First-principles data

Calculations on Ta replacing Hf in HfVO4 in No. 65 (1-in-4 replacement) with PBEsol yield a lattice parameter a of 6.547 Å, a b-axis length of 6.555 Å, a lattice parameter c of 3.064 Å, an average of the 6 shortest interatomic distances from the doping site of 1.980 Å and a lattice volume change on a per-atom basis of -0.367 %.

With r²SCAN, we obtain for F replacing O in TiO2 (titania) in No. 181 (5.56% F substitution) a net μ_spin per cell of 1 μ_B and a maximum site-projected spin moment of 0.210 μ_B.

With PBEsol, we obtain for the (010) surface of Ni2SiGe in Pmc21 (11.3 Å film) a surface energy per unit area of 2.27 J m-2.

With SevenNet-l3i5 (machine-learned potential), we obtain for Ba4ZrSnHf2O12 in No. 139 a bulk modulus of 152 GPa.

Calculations on SrRuO3 in I4/mcm with PBEsol yield a net spin moment of 0.36 μ_B/atom. When SrRuO3 (orthorhombic distorted perovskite (GdFeO3 type), Pnma) is measured, the saturation moment per atom is 0.28 μB (high-field magnetization).

With SCAN, we obtain for the (110) facet of NaCl-type barium monoselenide (slab thickness = 13.9 Å) an E_vac − E_CBM of 1.97 eV. In experiments on BaSe (cubic, Fm-3m), the electron affinity is 0.95 eV (298 K).

Calculations on a two-dimensional (2D) nanosheet of PtSSe in No. 11 (layer count 1) with PBE+D3(BJ) yield a VBM depth below vacuum of 5.88 eV.

Calculations on the (110) surface of L10 AuCu in P4/mmm (6.1 Å film) with PBE yield a surface energy per unit area of 1.10 J m-2.

With PBE, we obtain for ThCr2Si2-type ScCo2Si2 (remark: doubtful: it includes the strain energy of another functional's geometry) an enthalpy of formation of -0.73 eV/atom.

Calculations on In replacing Si in 3C-carborundum (1-in-16 replacement) with PBE yield a computed largest gap near E_F of 1.361 eV and a computed energy separation between the highest filled and lowest empty states of 0.000 eV. In experiments on undoped SiC (β (cubic, diamond-type), F-43m), the band gap is 2.2 eV.

With PBEsol, we obtain for the (11-20) facet of alpha-lithium gallium oxide in No. 166 (slab thickness = 5.8 Å) an average nearest-neighbour interatomic distance of 1.912 Å, a separation of the film's two opposite outermost atomic planes of 4.400 Å and a shortest nearest-neighbor distance of 1.840 Å.

With PBEsol, we obtain for the (001) surface of CoNi in Fd-3m (6.9 Å film) a WF of 4.87 eV.

Calculations on a two-dimensional (2D) nanosheet of BiBr3 (bismuth tribromide) in No. 12 (layer count 1) with PBE+D3(BJ) yield an enthalpy of formation of -0.92 eV/atom.

With r²SCAN, we obtain for C replacing N in CaN2 (calcium pernitride) in No. 139 (1-in-16 replacement) a lattice parameter a of 3.595 Å, a lattice parameter c of 5.992 Å, a mean shortest interatomic distance from the doping site of 1.205 Å and a lattice volume change on a per-atom basis of 1.386 %.

With MACE-MPA-0 (machine-learned potential), we obtain for Co5Cu in No. 189 a bulk modulus of 179 GPa.

With MACE-MPA-0 (machine-learned potential), we obtain for a neutral Ni-on-Rh antisite in RhNiAl2 in No. 123 (pure-element reservoirs, 32-atom supercell) a defect formation enthalpy ΔH_f of 0.95 eV.